Simulation summary

Task: estimate the MS2 result for hP12-WB₂ (P6₃/mmc, no. 194).
Answer: bulk modulus K 341 GPa
Experimentally, it has a bulk modulus of 349 GPa (powder, ultrasonic).